* beta-PtO2 (space group Pnnm), -4.5% uniaxial strain along [001], other dimensions held: PET-OMAD-S+D3(BJ) (machine-learned potential) elastic strain energy 31.17 meV atom⁻¹, uniaxial stress (tension positive) -22.05 GPa
* ordered BaAu₂Al₀.₅Ga₀.₅Ge (space group C222): rev-vdW-DF2 DOS within ~0.4 eV of E_F 0.476 states/eV per atom, enthalpy of mixing ΔH_mix from the I4̄m2 end members BaAu₂GaGe and BaAu₂AlGe -1.720 meV atom⁻¹
* CrC₂ (space group P6/mmm): LDA (remark: not the ground state; doubtful) volume per atom 8 Å³/atom
* Sc₂CoIn (space group P4/mmm), -0.5% (100) biaxial strain: r²SCAN DOS within ~0.2 eV of E_F 0.424 states/eV per atom, average electron speed at the Fermi level 4.701 10⁵ m/s, near-E_F spin polarization -1.81 %, largest local spin magnetic moment μ_spin 1.547 μB, elastic strain energy 0.470 meV atom⁻¹, mean in-plane normal stress in the tension-positive convention -0.840 GPa
* gamma′-trinickel aluminide, -1% [001] uniaxial strain: PBEsol DOS within ~0.2 eV of E_F 0.896 states/eV per atom, average electron speed at the Fermi level 2.384 10⁵ m/s, near-E_F spin polarization -38.02 %, largest local spin magnetic moment μ_spin 0.258 μB, elastic strain energy 0.471 meV atom⁻¹, uniaxial stress (tension positive) -1.321 GPa; vs expt.: unstrained Ni3Al (cubic Cu3Au type (L1_2), Pm-3m): ordered moment 0.075 μB (for Ni, magnetisation)
* ordered In₀.₂₅Ga₀.₇₅P₀.₂₅Sb₀.₅As₀.₂₅ (space group Pmm2): HSE06 maximum phonon frequency at Γ (simulation cell) 317.6 cm-1, enthalpy of mixing ΔH_mix from the Pmm2 end members InGa₃PAs₃ and InGa₃PSb₃ 33.16 meV atom⁻¹
* L-antimony(III) oxide fluoride: LMBJ calculated lowest direct bandgap 4.422 eV
* HgGaI₄ (space group P1̄): rVV10 (remark: without LO-TO splitting) maximum zone-center phonon frequency (no LO-TO splitting) 226 cm-1
* TiSTe (space group P3̄m1), -3% (0001) biaxial strain: rVV10 volume per atom 22 Å³/atom
* SrPbCdO₂Cl₂ (space group Cm): r²SCAN static k value 13
* sodium aluminium hydride (space group Cmcm): HSE06 m_e* 0.85 m_e
* Cu₂HgSiSe₃S (space group Cm): PET-MAD-S 1.6 (machine-learned potential) volume per atom 22 Å³/atom
* ordered BeGe₀.₅Si₀.₅As₂ (space group I4̄): HSE06 calculated electronic band gap 1.3 eV
* Mo₃C₂ (space group R3̄c): HSE06 formation energy per atom -0.1 eV per atom; vs expt.: Mo3C2 (phase not stated): formation enthalpy -0.133 eV/atom
* CoAg₅ (space group Cmmm): PBEsol (remark: not the ground state) bulk modulus B_0 126 GPa
* SrTiN₂ (space group I4̄2d): PBEsol one-third of the trace of the high-frequency dielectric tensor 7.081, direction-averaged n(0) 2.661, refractive index difference n_e − n_o -0.125